Computed values

## CoNi2Ge6 (I4/mmm)
SevenNet-0 (machine-learned potential) results
enthalpy of formation: -0.2 eV per atom

## Pb2HfNbO6 (P4/mmm, no. 123), under uniaxial strain of +0.5% in the [001] direction
GGA-PBE results
N(E_F): 0.396 states/eV per atom

## InGaP2 (P3m1), -1.6% biaxial strain in the (0001) plane
GFN1-xTB (tight binding) results
remark: without LO-TO splitting
ω_max(Γ): 349 cm-1
observed: unstrained InGaP2 (alloy, F-43m): highest zone-centre phonon = 372 cm⁻¹ (infrared transmission)

## HfZr2NbO8 (Pmm2, no. 25), under uniaxial strain of -1.5% in the [100] direction
PET-MAD-S 1.6 (machine-learned potential) results
energy difference ΔE with respect to the unstrained lattice: 2.151 meV per atom
stress along the uniaxial loading direction (positive for tension): -4.241 GPa

## LiCoF4 (P21/c, no. 14), [010] axis strained by +2%, remaining dimensions unchanged
GGA-PBE results
avg. NN distance r_NN: 1.930 angstrom
minimum first-shell coordination distance d_min of F: 1.838 angstrom
first-shell F bond distance (max.): 2.055 angstrom

## tin selenide (SnSe), isolated sheet
HSE06@PBE results
ionization potential: 4.6 eV

## ZnAg2Sn (Fm-3m, no. 225)
PET-MAD-S 1.6 (machine-learned potential) results
remark: without LO-TO splitting
ω_max(Γ): 112 cm-1

## InAl2P3 (P3m1, no. 156), under 8 GPa pressure
GFN1-xTB (tight binding) results
cell volume per atom: 21 A^3/atom